formula, symmetry, case, method, volume [Å³/atom], lab value
trigonal MgSiSb2, "P3m1, No. 156", -, PET-OMat-S (machine-learned potential), 31.6, -
FeB-type HfSi, Pnma, +2% uniaxial strain along [100], DFT (r2SCAN), 17.0, unstrained HfSi (Pnma): volume 16.97 Å³/atom (diffraction)
monoclinic ordered Hf0.5Zr0.5N, "C2/m, No. 12", (010)-plane biaxial strain: +1.6%, MACE-MPA-0 (machine-learned potential), 12.2, -
rhombohedral ordered In0.5Ga0.5Se0.5Te0.5, "R3m, No. 160", (0001)-plane biaxial strain: +1.5%, PET-OMAD-S+D3(BJ) (machine-learned potential), 28.1, -
monoclinic Na2CO3, "C2/m, No. 12", (001)-plane biaxial strain: -1.2%, DFT (LDA), 10.5, "unstrained Na2CO3 (C2/m): volume 11.39 Å³/atom (110 K, diffraction)"
rhombohedral graphite (C), R-3m, -, DFT (LDA), 8.4, volume 8.74 Å³/atom (diffraction)
rhombohedral ordered InTe0.5S0.5, "R-3m, No. 166", external pressure of 1 GPa, DFT-PBE, 26.4, -
CoNi4Cu5, P-6m2, at 10 GPa, EAM (force field), 10.8, -
orthorhombic ordered Sn0.5Ge1.5SiN4, "Imm2, No. 44", (001)-plane biaxial strain: +1%, PET-OMat-S (machine-learned potential), 10.3, -
rhombohedral ordered Ge0.5Si0.5N, "R3m, No. 160", (0001)-plane biaxial strain: +2%, DFT (LDA), 13.4, -
hexagonal CsMnI3, "P63/mmc, No. 194", -, DFT-PBE, 42.3, volume 40.42 Å³/atom (diffraction)
rhombohedral ScAl3O6, "R3, No. 146", -, DFT-PBEsol, 9.2, -
Hf2V2CN3, C2/m, -, DFT (r2SCAN), 10.4, -
monoclinic ZrGeSi2O8, "C2, No. 5", -, DFT-PBEsol, 16.9, -
orthorhombic Ca2HfO4, "Pbam, No. 55", -, DFT-PBE, 13.4, -
rhombohedral Co3Au3Sn2, "R3m, No. 160", -, DFT (LDA), 16.2, -
hexagonal In2ScGaO6, "P-6m2, No. 187", -, DFT-PBEsol, 12.1, -
VTaSi2, Pmmm, at 5 GPa, DFT (LDA), 13.5, -
hexagonal HfNi6Ge3Si3, "P-6m2, No. 187", (0001)-plane biaxial strain: -1.5%, PET-MAD-S 1.6 (machine-learned potential), 12.3, -
willemite-II Si3N4, I-43d, -, revPBE, 9.9, "Si3N4 (P63/m): volume 10.39 Å³/atom (200 K, diffraction)"
tetragonal SrFeO2, "P4/mmm, No. 123", ferromagnetic (100) planes stacked antiferromagnetically, DFT (LDA), 12.3, SrFeO2 (P4/mmm): volume 13.84 Å³/atom (diffraction)
AgAlO2, R3m, at 3 GPa, PET-OMat-S (machine-learned potential), 10.9, AgAlO2 (P63/mmc) at ambient pressure: volume 11.09 Å³/atom (diffraction)
24R-SiC, "R3m, No. 160", +1.2% uniaxial strain parallel to [1-100], Tersoff (force field), 10.4, "unstrained SiC (24-layer polytype, R3m): volume 10.37 Å³/atom (diffraction)"
LiNiP2O7, C2, -, SevenNet-0 (machine-learned potential), 11.0, -